First-principles data

According to r²SCAN+rVV10, Cd₅OS₄ in I4̄, No. 82 has a volume of 23 Å^3/atom.
According to r²SCAN+rVV10, In₂Ca₃As₄ in Pnnm, No. 58 has an elongation of the equilibrium morphology of 1.03, a flatness of the equilibrium crystal shape of 1.09, an area fraction of the dominant facet family in the Wulff shape of 24 %, a ⟨γ⟩_Wulff of 0.82 J m-2, an energy of formation for a particle 5 nanometres in size of -0.873 eV per atom and a sphericity (Wulff construction) of 0.93.
At the DFT (r2SCAN) level, Ir₃FeCs₁₂F₂₈ in Immm, No. 71 shows a volume of 21 Å^3/atom.
At the DFT (r2SCAN) level, BeIr₅Mg₂B₂ in P4/mbm, No. 127 shows a formation enthalpy of -0.6 eV per atom.
In experiments on Bi2GeTe4 (R-3m), the formation enthalpy is -149.8 kJ/mol (powder, 298 K, EMF of concentration cells). According to r²SCAN+D4, Bi₂GeTe₄ in R3̄m, No. 166 has a formation enthalpy of -0.2 eV per atom.
According to DFT (r2SCAN), the (1 5 0) face of Re₂MoTi₃ in Cmmm, No. 65 has an E_surf of 2.7 J m-2.
As measured, Ni3La2 (Cmce) has a volume of 19.68 Å³/atom (diffraction). According to r²SCAN+rVV10, Ni₃La₂ in Cmce, No. 64 has a volume of 19 Å^3/atom.
At the DFT (r2SCAN) level, Sr3Sn2O7 in Cmc21 shows a net magnetization of 0.0 μ_B/atom.
According to DFT (r2SCAN), the (0 1 0) face of NbZrHf₁₄O₃₂ in P1, No. 1 has an E_surf of 1.6 J m-2.
In experiments on ScS (Fm-3m), the formation enthalpy is -413 kJ/mol, or -2.14 eV/atom (powder, 298 K, mass-loss Knudsen effusion). At the r²SCAN+rVV10 level, rock-salt scandium monosulfide shows a formation enthalpy of -2.1 eV per atom.
According to HSEsol, CaInI3 in Cmcm has a formation enthalpy of -1.3 eV per atom.
According to DFT (r2SCAN), Ga₂₄PtB₇N₃₂ in P1, No. 1 has a density of 6.04 g/cm^3, an energy relative to competing phases of 267 meV/atom and a cohesive energy Ec of 4.75 eV per atom.
According to hybrid DFT (HSE06), Pb5Bi2Te8 in P-3m1 has a calculated direct band gap of 0.95 eV.
According to DFT (r2SCAN), the (100) surface of Rh2S3 in Pbcn has an E_surf of 0.8 J m-2.
According to DFT (r2SCAN), the (1 0 1) face of BeNb₄C₂ in C2/m, No. 12 has an Ead (intact NH₃, r2SCAN) of -1.06 eV.
According to DFT (r2SCAN), TlPd₉Mn₂ in P4/mmm, No. 123 has a bulk modulus B0 of 156 GPa.
At the DFT-PBEsol level, Ir₅Hf₃B₂ in P4/mbm, No. 127 shows a net magnetization of 0.0 μ_B/atom.
According to r²SCAN+rVV10, the (0 0 1) face of stannite silver zinc tin sulfide has an E_vac − E_CBM (semilocal DFT) of 4.42 eV and a semilocal ionisation potential IP = E_vac − EV of 5.17 eV.
According to r²SCAN+rVV10, FeScSi in Pnma, No. 62 (non-spin-polarized) has a density of 4.96 g/cm^3, a cohesive energy Ec of 5.18 eV per atom and a D(EF) of 1.113 per eV per atom.
According to the study of adsorption in the RPA (on RPBE's orbitals and structures), the (0 0 1) face of Bi₂Pb₂AuPd₃ in Cm, No. 8 has a RPA energy of atop CO relative to its most stable non-atop site of -0.22 eV and a RPA site energy difference for adsorbed H (atop minus most favorable other site) of 0.12 eV.
At the DFT (r2SCAN) level, Sr3NiPtO6 in R-3c shows a density of 6.86 g/cm^3, an energy relative to competing phases of -3 meV/atom and a cohesive energy Ec of 5.12 eV per atom.
Measurements on MgSeO4 (phase not stated) find a formation enthalpy of -968.51 kJ/mol, or -1.673 eV/atom (298 K). At the hybrid DFT (HSE06) level, magnesium selenate in Cmcm, No. 63 shows a formation enthalpy of -1.5 eV per atom.
According to r²SCAN+rVV10, NiSc₂Si in Amm2, No. 38 has a formation enthalpy of -0.7 eV per atom.
According to DFT (r2SCAN), InY in P4/mmm, No. 123 (non-spin-polarized) has a density of 6.41 g/cm^3, a cohesive energy Ec of 3.87 eV per atom and a D(EF) of 0.505 per eV per atom.
According to r²SCAN+rVV10, the (213̄1) face of Rb₆SBr₄ in R3̄c, No. 167 has an E_surf of 0.2 J m-2.
At the r²SCAN+rVV10 level, IrCd₈Hg₇Se₈S₈ in P1, No. 1 shows a volume of 27 Å^3/atom.
According to DFT (r2SCAN), Ti₂ScN₂ in R3̄m, No. 166 has a shear modulus of 103 GPa and an elastic modulus of 262 GPa.
At the r²SCAN+rVV10 level, Sn₂₄Ge₇VTe₃₂ in R3m, No. 160 shows a bulk modulus B0 of 38 GPa.
At the r²SCAN+rVV10 level, BiGaTe2 in R3m shows a density of 6.79 g/cm^3, an energy relative to competing phases of 175 meV/atom and a cohesive energy Ec of 2.79 eV per atom.
At the DFT (r2SCAN) level, the (2 0 1̄) face of Hf₄CN₂ in C2/m, No. 12 shows an E_surf of 1.8 J m-2.
At the r²SCAN+rVV10 level, AlAu₂Sc in Fm3̄m, No. 225 shows a bulk modulus B0 of 134 GPa.
According to DFT (r2SCAN), the (1 0 1) face of GaCo₄Fe in C2/m, No. 12 has a WF of 4.8 eV.